BaCuO₂ (P4₂/mmc) was studied in r²SCAN+U, where its net magnetic moment equals 0.00 μB per atom. Within r²SCAN+rVV10, Hg9Cd11Te4S16 (P-4) is found to have a net magnetic moment of 0.00 μB per atom. Within r2SCAN, Hf₃Mo₂Si₄ (P2₁2₁2₁) is found to have a density of 9.65 g/cm³, an energy above competing phases of 25 meV/atom, a cohesive energy of 6.18 eV/atom and a states at Fermi level of 0.44 per eV per atom. GeAs2O5 (Pbcn) was studied in r2SCAN, where its density equals 5.13 g/cm³, its energy above competing phases equals 139 meV/atom and its cohesive energy equals 4.31 eV/atom. Within r2SCAN, the (001) surface plane of FeCoGe₂ (P2₁) is found to have a surface energy of 1.24 J/m². The (11-28) surface of ZrWC2 (P63/mmc) was studied in r2SCAN, where its surface energy equals 2.81 J/m². Within r2SCAN, the (111) surface plane of Os₂Ga₅Si (Pnnm) is found to have a surface energy of 1.03 J/m². Within r2SCAN, Cs₂HgCl₄ (Pnma) is found to have an electronic permittivity by r2SCAN of 2.82. Within r2SCAN, Ti₂Ni₇ (P3̄1m) is found to have a density of 8.27 g/cm³, an energy above competing phases of 20 meV/atom, a cohesive energy of 5.05 eV/atom and a states at Fermi level of 0.27 per eV per atom. Within r2SCAN, Hf12PbGe5C6 (P-62m) is found to have a net magnetic moment of 0.00 μB per atom. Within r2SCAN, Be₂Si₂SbAs₃ (P1) is found to have a net magnetic moment of 0.00 μB per atom. Within r2SCAN, Sr4CoNi3B4N4 (P-42m) is found to have a volume of 13.1 Å³ per atom. Within r²SCAN+rVV10, CsIn2Te4 (I422) (remark: the magnetic order is undecided) is found to have a largest atomic moment of 0.12 μB, a magnetisation of 0.04 T, a size of the spin polarisation at Fermi level of 67 % and a lead of parallel spins over the best other order of 3 meV per magnetic atom. half-Heusler TiCoSb (F-43m) was studied in r2SCAN, where its formation energy equals -0.65 eV per atom. CsLa₄InTe₄ (R3̄m) was studied in r²SCAN+rVV10, where its formation energy equals -1.53 eV per atom. LaLu(BO₃)₂ (P1̄) was studied in r2SCAN, where its formation energy equals -3.31 eV per atom. Ba₁₁BiCu₆W₆O₃₆ (P1) was studied in r²SCAN+U, where its density equals 7.69 g/cm³ and its energy above competing phases equals 29 meV/atom. GdGa18B5N24 (P1) was studied in r2SCAN, where its volume equals 10.6 Å³ per atom. Within r2SCAN, Mo₁₅Se₁₉ (P6₃/m) is found to have a volume of 23.3 Å³ per atom. Experimentally, Mo15Se19 (R-3c) has a volume of 22.53 Å³/atom (diffraction). Within PBEsol, Pd₂Al₅ (I4/mmm) is found to have a volume of 15.2 Å³ per atom. Within r2SCAN, Y₂Zr₄C₃N₃ (P3̄m1) is found to have a formation energy of -1.51 eV per atom. Within r2SCAN, the (111) surface plane of HfSnO₄ (P2/c) is found to have an ionization potential of 7.20 eV. Within r²SCAN+rVV10, LiLa₂AgTe₄ (P4̄) is found to have a volume of 33.6 Å³ per atom. Ge₂MoN₄ (P6̄m2) was studied in r²SCANh, where its volume equals 11.5 Å³ per atom. Nb6AgBi (P4/nmm) was studied in r2SCAN, where its volume equals 19.7 Å³ per atom. Within RPBE, the (0001) surface plane of Rh₂PtSn (R3̄m) (remark: on (0001), nearest to Pt) is found to have a barrier to splitting gaseous H2 in RPBE of 0.23 eV and a transition-state energy for splitting H2 in RPBE of 0.23 eV. Within r²SCAN+rVV10, LaGeSe₃ (P2₁/c) is found to have a net magnetic moment of 0.00 μB per atom. The (113̄) surface plane of Y₁₅Ga₃TeS₁₁ (P1) was studied in r2SCAN, where its adsorption energy of whole NH3 in r2SCAN equals -1.04 eV. Li3SiS (R-3m) was studied in r2SCAN, where its formation energy equals -0.94 eV per atom. Within r2SCAN, Nb₂MoO₈ (Cm) is found to have a volume of 14.1 Å³ per atom. BaSr₃Mn₂Ti₂O₁₂ (P6₃/mmc) was studied in r2SCAN, where its density equals 5.53 g/cm³, its energy above competing phases equals 7 meV/atom and its cohesive energy equals 5.90 eV/atom. CdZn₂Sn₃N₆ (P2₁) was studied in the study of doping limits (r²SCAN+rVV10, against HSE06's band edges), where its p-type doping limit above the valence-band top equals 1.32 eV and its n-type doping limit below the conduction-band bottom equals -1.49 eV.